When Cl4Li2Mg (space group Imma) is calculated with r2SCAN, the crystallographic density D_x is 2.12 g/cm^3, the energy above the lowest-energy combination of other phases is -3 meV per atom and the cohesive energy is 3.55 eV per atom.
When Al2BaSi2Sr2 (space group Immm) is calculated with r2SCAN, the V/N is 29.3 Å^3/atom.
We ran evGW0 on K2NiF4-type CdCl4Cs2 (space group I4/mmm) and found that its calculated band-gap energy is 6.04 eV. In the lab, CdCl4Cs2 (Ruddlesden-Popper n=1, I4/mmm) shows an optical gap of 4.91 eV (nanostructure, 11 nm, diffuse reflectance UV-vis).
When BaCsGe4Rh4 (space group P4/nmm) is calculated with r2SCAN, the net magnetization is 0.00 μB per atom.
We ran VASP (PBEsol) on ZnTe, doped with 10^18.3 cm⁻³ Li, grown at 1000 °C with anion share 0.95 and found that its log10 p (cm^-3) is 19.45, its acceptor energy level is 0.0447 eV and its supersaturation Δμ is -0.834 eV.
We ran r²SCAN+rVV10 on rock-salt KCl (space group Fm-3m) and found that its heat of formation is -2.29 eV per atom. Experiment gives it a formation enthalpy of -436.75 kJ/mol, or -2.2633 eV/atom (298.15 K).
When PtTa2 (space group P4/nmm) is calculated with r2SCAN, the net magnetization is 0.00 μB per atom.
When Na3O4P (space group P-43n) is calculated with r2SCAN, the V/N is 12.8 Å^3/atom.